Computed values

r2SCAN+SOC predicts that Si-site Ge (GeSi) in LaMo2Si2C (space group P4/mmm, No. 123) (1/8 substitution) has a density of states within about 0.4 eV of the Fermi energy of 0.469 states/eV per atom.

HSEsol predicts that a neutral N vacancy (VN) (2-fold site) in In4Al2N3P3 (space group Cm, No. 8) (supercell size: 36 atoms) has a density of states within about 0.4 eV of the Fermi energy of 0.093 states/eV per atom.

DFT (r2SCAN) gives Pt-site Ga (GaPt) in Y4PtAl3 (space group Pmm2, No. 25) (1/4 substitution) a density of states within about 0.4 eV of the Fermi energy of 0.775 states/eV per atom.

SevenNet-0 (machine-learned potential) gives La3Ni4Si2 (space group C2/m, No. 12) an E_form of -0.6 eV atom⁻¹.

PBEsol+DMFT predicts that Nb4CrN5(100) (space group I4/m, No. 87) (6.9 Å slab) has a maximum dynamically screened moment of a d shell in the paramagnetic state of 3.603 Bohr magnetons and a largest instantaneous d-shell magnetic moment of 3.768 Bohr magnetons.

DFT (r2SCAN) predicts that V2AlN (space group P63/mmc) has an E_form of -0.9 eV atom⁻¹.

DFT-PBEsol gives BaMgAgGa(11-20) (space group R3m, No. 160) (9.4 Å slab) an E_vac − EF of 3.3 eV.

hybrid DFT (HSE06) gives Si-site Ge (GeSi) (8-fold site) in ScRh3Si7 (space group R-3c, No. 167) (1/28 substitution) a density of states within about 0.4 eV of the Fermi energy of 0.134 states/eV per atom.

vdW-DF2 predicts that CuSnBi (space group F-43m, No. 216) has a calculated energy gap between occupied and unoccupied states of 0.000 eV.

hybrid DFT (HSE06) gives a neutral Se vacancy (VSe) (site 3 of 3) in a sheet of ordered Hf0.75Ti0.25S1.25Se0.75 (supercell size: 36 atoms) (remark: doubtful: a missing or small moment may come from starting with too little spin, or none) an ionization potential (IP) of 5.1 eV.

hybrid DFT (HSE06) predicts that the (010) surface of InGaS2 (space group P21/m) (7.3 Å film) has an EA of 3.2 eV.

DFT (r2SCAN) predicts that Bi-site Mg (MgBi) in Bi2Pd (space group Fm-3m, No. 225) (1/16 substitution) has a density of states within about 0.4 eV of the Fermi energy of 0.404 states/eV per atom.

DFT-PBEsol gives a neutral F vacancy (VF) in CsNaHgF6 (space group P312, No. 149) (supercell size: 27 atoms) a density of states within about 0.4 eV of the Fermi energy of 0.551 states/eV per atom.

optPBE-vdW predicts that a neutral Fe-on-Zn antisite defect (FeZn) in Ta4FeZn (space group P4/mcc, No. 124) (supercell size: 24 atoms) has a density of states within about 0.4 eV of the Fermi energy of 1.079 states/eV per atom.

hybrid DFT (HSE06) gives silver orthothiophosphate (space group Pmn2_1, No. 31) an atomic volume of 22 Å³/atom. In the lab, it shows a volume of 21.32 Å³/atom (diffraction).

DFT (r2SCAN) gives a neutral Hf-on-Al antisite defect (HfAl) (12-fold site) in HfCoAl5 (space group P4/mmm, No. 123) (supercell size: 28 atoms) a mean radial shift ⟨Δr⟩ of the defect's first neighbours (negative if inward) of -0.011 angstrom and a maximum host-atom displacement Δr_max of 0.087 angstrom.

DFT-PBEsol predicts that the (11-20) surface of LiCaSn (space group P-6m2) (4.9 Å film) has a specific surface energy of 0.8 J/m².

hybrid DFT (HSE06) gives the (101) surface of Hf5Fe4Cu (space group P4/mmm) (9.1 Å film) a density of states within about 0.2 eV of the Fermi energy of 0.418 states/eV per atom.

hybrid DFT (HSE06) gives Mg6LaCu2 (space group P4/mmm, No. 123) a density of states within about 0.4 eV of the Fermi energy of 0.448 states/eV per atom.

DFT (r2SCAN) gives the (100) surface of Na2CdSnS4 (space group I-4) (16.1 Å film) an ionization potential (IP) of 6.3 eV.

PBEsol+D3 predicts that Li2AuSn2(001) (space group I4_1/amd, No. 141) (9.8 Å slab) (remark: doubtful) has a density of states within about 0.2 eV of the Fermi energy of 0.466 states/eV per atom.

rVV10 gives a freestanding sheet of V2Pt3Se5Te5 (space group Cm, No. 8) (thickness of 2 layers) (remark: doubtful) an E_vac − EF of 4.9 eV.

HISS gives Sc5Co4Cu(110) (space group P4/mmm, No. 123) (4.3 Å slab) a calculated Eg of 0.0 eV.

DFT (LDA) gives the (001) surface of SrPtIn (space group P213) (14.0 Å film) a calculated Eg of 0.0 eV.